r2SCAN predicts that γ-Bi2WO6 has an enthalpy of formation of -1.84 eV/atom. Measurements on it find a formation enthalpy of -1441 kJ/mol (oxide-melt solution calorimetry).

r2SCAN+rVV10 gives ScSe [P63/mmc] an enthalpy of formation of -1.83 eV/atom.

r2SCAN gives cubic PtIn6Ge2O9 [Fm-3m] an enthalpy of formation of -1.62 eV/atom.

r2SCAN+rVV10 predicts that hexagonal PdTe has an enthalpy of formation of -0.35 eV/atom. Measurements on it find a formation enthalpy of -39 kJ/mol (298 K).

r2SCAN gives rhombohedral NdThCo4 [R3m] an enthalpy of formation of 0.01 eV/atom.

r2SCAN predicts that orthorhombic Sr2Ir2Cu [Immm] has an enthalpy of formation of -0.28 eV/atom.

r2SCAN+rVV10 gives CuAl5S8 thiospinel an enthalpy of formation of -1.20 eV/atom.

optB86b-vdW predicts that rhombohedral ZrBi2H [R3m] has an enthalpy of formation of -0.34 eV/atom.

r2SCAN gives CuAu-I-type MnIr an enthalpy of formation of -0.47 eV/atom.

r2SCAN gives Hf3Te [I-4] an enthalpy of formation of -0.40 eV/atom.

r2SCAN gives cubic Ta2Co6B [Fm-3m] an enthalpy of formation of -0.16 eV/atom.

r2SCAN predicts that monoclinic Li2SnSe3 [C2/m] has an enthalpy of formation of -0.93 eV/atom.

PBE0 gives orthorhombic Bi2TiO5 [Cmc21] an enthalpy of formation of -1.94 eV/atom.

r2SCAN gives tetragonal Mn4RuAl5 [P4/m] an enthalpy of formation of -0.37 eV/atom.

r2SCAN+U predicts that monoclinic Zn3In2Te6 [C2] has an enthalpy of formation of -0.52 eV/atom.

r2SCAN predicts that tetragonal NiNb2O6 [P42/mnm] has an enthalpy of formation of -2.52 eV/atom.

rev-vdW-DF2 gives α-CdSO4 an enthalpy of formation of -1.43 eV/atom. Experimentally, it has a formation enthalpy of -933.4 kJ/mol (single crystal, 298 K).

r2SCAN predicts that orthorhombic Ba2CdAs2 [Cmc21] has an enthalpy of formation of -1.16 eV/atom.

HSE06+D3 gives orthorhombic SrBiO2Br [Cmcm] an enthalpy of formation of -2.07 eV/atom.

r2SCAN predicts that Mn3Fe5 [Cmmm] has an enthalpy of formation of 0.08 eV/atom.

r2SCAN gives orthorhombic InAlN2 [Pna21] an enthalpy of formation of -0.85 eV/atom.

rev-vdW-DF2 gives AsSe2 [P21] an enthalpy of formation of -0.06 eV/atom.

HSE06+D3 gives Sr2CdAs2 [Cmc21] an enthalpy of formation of -1.12 eV/atom.

r2SCAN gives Sc4Ir2Pt [Fd-3m] an enthalpy of formation of -0.75 eV/atom.

r2SCAN gives trigonal SrMg2N2 [P-3m1] an enthalpy of formation of -0.88 eV/atom.

r2SCAN+rVV10 gives Ca3Ir2Sn2 [Pbcm] an enthalpy of formation of -0.68 eV/atom.

r2SCANh gives trigonal K2TeO3 [P-3] an enthalpy of formation of -1.62 eV/atom.

r2SCAN predicts that cubic NaO [Pm-3m] has an enthalpy of formation of -0.82 eV/atom. As measured, Na2O2 (hexagonal, P-62m) has a formation enthalpy of -513.2 kJ/mol (298 K).

r2SCAN predicts that cubic CdZn3O4 [P-43m] has an enthalpy of formation of -1.49 eV/atom.

r2SCAN gives tetragonal Pb3Cu6ZnFe2S12 [I-4] an enthalpy of formation of -0.43 eV/atom.

r2SCAN+rVV10 predicts that NbI2Br2 [Immm] has an enthalpy of formation of -0.84 eV/atom.

r2SCAN predicts that rhombohedral ScNbPd2Sn2 [R3m] has an enthalpy of formation of -0.66 eV/atom.